Computed values

At the WC level, cubic VN shows a computed band gap of 0.00 eV. In experiments on it, the band gap is 0 eV (NaCl type, a metal, no gap).
At the WC level, CN (space group Pnnm) (-4.5% biaxial strain in the (010) plane, other dimensions held) shows a computed smallest direct gap of 5.216 eV.
According to rVV10, GeAs$_2$Te$_4$ (space group R$\bar{3}$m) (+1.2% biaxial strain in the (0001) plane) has an energy relative to the unstrained cell of 2.009 meV/atom and a mean in-plane stress, positive in tension of 0.905 GPa.
At the DFT-r2SCAN level, Co3GeAl2 (space group P4/mmm) shows a density of 7.285 g/cm³, a mean distance to the nearest neighbour of 2.442 Å, a lattice constant a of 2.856 Å, a lattice constant c of 8.480 Å and a mean distance from the Ge site to its 8 nearest neighbours of 2.434 Å.
According to DFT-r2SCAN, Co$_4$V$_4$SiGe$_3$ (space group P$\bar{4}$3m) (at 16 GPa) has a volume of 12.6 Å³/atom.
According to optB88-vdW+SOC, Ti$_2$MoCu intermetallic (space group Fm$\bar{3}$m) has a computed band gap of 0.00 eV.
According to DFT-r2SCAN, lead cadmium sulfide (Pb$_5$CdS$_6$) (space group C2/m) (remark: doubtful) has an electron effective mass of 0.22 m_e.
At the DFT-PBEsol level, indium gallium aluminum oxide (InGa$_5$Al$_2$O$_{12}$) (space group P1) shows a mean electronic relative permittivity of 4.168 and a long-wavelength refractive index (mean over directions) of 2.042.
At the DFT-HSE06 level, lead tin oxide (PbSn$_4$O$_9$) (space group C2) shows a formation energy of -1.44 eV/atom.
According to DFT-r2SCAN, Sc$_4$Au$_6$CuAg intermetallic (space group I4mm) has a lattice constant a of 4.981 Å, a lattice constant c of 17.38 Å, a density of 11.81 g/cm³ and a mean distance to the nearest neighbour of 2.825 Å.
At the DFT-PBEsol level, cesium silver bromide (Cs$_3$Ag$_2$Br) (space group P4/mmm) shows a volume of 39.7 Å³/atom.
According to DFT-PBEsol, calcium scandium zirconium oxide (CaSc$_2$ZrO$_6$) (space group R$\bar{3}$) has a computed band gap of 4.18 eV.
According to DFT-r2SCAN, Al3NP2 (space group P-4m2) (-1.5% uniaxial strain along [001]) has an energy relative to the unstrained cell of 1.066 meV/atom and a uniaxial stress, positive in tension of -1.319 GPa.
According to DFT-PBEsol, Sr$_2$Ag$_8$ZnHg intermetallic (space group P$\bar{6}$m2) has a transverse speed of sound in a polycrystal of 1.813 km/s and an elastic Debye temperature of 219.6 K.
According to WC, Tl2PtCl6 (space group Fm-3m) has a volume of 24.3 Å³/atom. In the lab, it shows a volume of 25.79 Å³/atom (diffraction).
According to DFT-HSE06, Al$_2$AgLiTe$_3$Se (space group Cm) has a computed band gap of 1.79 eV.
According to SevenNet-0 (machine-learned potential), tetragonal SiS$_2$ (space group I$\bar{4}$2d) has a volume of 23.2 Å³/atom. Measurements on it find a volume of 21.34 Å³/atom (diffraction).
According to TM, MgCd3STe3 (space group R3m) has a formation energy of -0.50 eV/atom.
At the DFT (LDA) level, aluminum tin selenide (Al$_2$SnSe) (space group I$\bar{4}$2d) (remark: without LO-TO splitting) shows a highest zone-center phonon of 349 cm-1.
According to DFT-HSE06, vanadium molybdenum silicide (V$_2$MoSi) (space group Ama2) has a formation energy of -0.57 eV/atom.
At the rSCAN level, Ta4AlGe (space group I422) shows a density of states within about 0.4 eV of the Fermi level of 0.573 states/eV per atom.
At the DFT-HSE06 level, CuGaS2 (space group P-4m2) (on the lattice of CuGaSe2) (remark: without LO-TO splitting) shows a highest zone-center phonon of 292 cm-1. In the lab, unstrained CuGaS2 (chalcopyrite, I-42d) shows a highest zone-centre phonon of 372 cm⁻¹ (Raman spectroscopy).
At the DFT-HSE06 level, KH$_2$N (space group Cm) shows a highest zone-centre vibration of the computed cell of 3498 cm⁻¹.
According to rMS-RPBEl, wurtzite GaN (space group P63mc) (+1.2% uniaxial strain along [11-20]) has a computed smallest direct gap of 1.832 eV. As measured, unstrained GaN (2H, P63mc) has a band gap of 3.39 eV (direct).